First-principles data

crystal  symmetry  system  measured  theory  remark  result
MgCdTe2  No. 115  +2.4% (001) biaxial strain  -  PBEsol on HSE06 bands + SOC  doubtful  electron mobility at 300 K (mean over directions) 530.2 cm²/(V s); electron mobility at 300 K (in the strained plane, on average) 543.4 cm²/(V s); electron mobility at 300 K (normal to the strained plane) 503.8 cm²/(V s); hole mobility at 300 K (mean over directions) 56.18 cm²/(V s); hole mobility at 300 K (in the strained plane, on average) 48.70 cm²/(V s); hole mobility at 300 K (normal to the strained plane) 71.13 cm²/(V s)
wurtzite CdSe  No. 186  -  electron mobility 650 cm²/(V s) (300 K, undoped), electron mobility 720 cm²/(V s) (300 K, drift mobility), electron mobility 650 cm²/(V s) (295 K), hole mobility 50 cm²/(V s) (300 K)  PBEsol on HSE06 bands + SOC  -  electron mobility at 300 K (mean over directions) 706.9 cm²/(V s); electron mobility at 300 K (in the basal plane) 698.2 cm²/(V s); electron mobility at 300 K (along c) 724.2 cm²/(V s); electron mobility at 300 K (in the strained plane, on average) 711.2 cm²/(V s); electron mobility at 300 K (normal to the strained plane) 698.2 cm²/(V s); hole mobility at 300 K (mean over directions) 37.98 cm²/(V s)
4H-SiC  -  +0.8% uniaxial strain parallel to [11-20]  SiC (4H, P63mc): hole mobility 0.012 m²/(V s) (300 K, undoped); unstrained SiC (4H, P63mc): electron mobility 980 cm²/(V s) (298 K)  PBEsol on HSE06 bands + SOC  -  electron mobility at 300 K (mean over directions) 1160 cm²/(V s); electron mobility at 300 K (along the stress) 1572 cm²/(V s); electron mobility at 300 K (across the stress, on average) 953.6 cm²/(V s); hole mobility at 300 K (mean over directions) 212.4 cm²/(V s); hole mobility at 300 K (along the stress) 130.7 cm²/(V s); hole mobility at 300 K (across the stress, on average) 253.2 cm²/(V s)
MgZnO2  No. 166  shear strain of +5.4% between the [0001] and [11-20] directions  -  PBEsol on HSE06 bands + SOC  -  electron mobility at 300 K (mean over directions) 190.5 cm²/(V s)